Computed values

HSE06 hybrid DFT gives HfSn3O8 (C222) a mass density of 6.696 g/cm³, an average nearest-neighbor distance of 2.049 Å, a cell parameter a of 5.622 Å, a lattice parameter b of 10.40 Å, a lattice constant c of 5.623 Å and a mean distance d_avg of the 6 nearest atoms from the Hf site of 2.078 Å.

HSE06 hybrid DFT predicts that Cs3TeO4F (I4/mcm) has an E_form of -1.72 eV per atom.

CHGNet 0.3.0 (machine-learned potential) predicts that IrNbPb2O6 (P4/mmm) (ordered P4/mmm structure with 67% unlike-atom pairs) has a mean atomic volume of 13.4 Å³/atom.

mBEEF predicts that Am2O2BrCl (P4mm) (remark: doubtful) has a density of electronic states g(E) within roughly 0.2 eV on either side of the Fermi level of 1.512 states/eV per atom and a spin polarisation of the electronic states near the Fermi level of 100 %.

DFT (PBEsol) predicts that Pt2Ga5 (R-3m) has a bulk modulus B0 of 100 GPa.

PET-OMat-S (machine-learned potential) predicts that NpN (Fm-3m) has a longitudinal sound speed in the polycrystalline material of 3.884 km/s, a transverse sound velocity vt of the polycrystalline aggregate of 2.085 km/s and a Debye temperature (elastic) of 285.7 K.

r2SCAN meta-GGA predicts that Mg2SnCa2Se5 (I4mm) has a CBM effective mass of 0.13 m₀.

MACE-MPA-0 (machine-learned potential) gives Zn2CdCuO4 (P3m1) a frequency of the lowest Γ-point optical mode (negative values denote imaginary frequencies) of 37.54 cm⁻¹.

DFT (PBEsol) predicts that orthorhombic perovskite strontium zirconium trioxide (Pnma) (+2% isotropic strain within the (100) plane) has a mean atomic volume of 14.0 Å³/atom. As measured, unstrained SrZrO3 (Pnma) has a volume of 13.79 Å³/atom (diffraction).

vdW-DF-cx gives Ag2Au2Ti7Zr (I4mm) (+2.25% biaxial (001) strain at constant perpendicular cell length) a density of electronic states g(E) within roughly 0.4 eV on either side of the Fermi level of 0.819 states/eV per atom.

rVV10 gives C10H10I4N2Zn (P21/c) an E_form of -0.26 eV per atom.

HISS predicts that discandium carbide (P-3m1) (at 8 GPa) has a computed band-gap energy of 0.00 eV.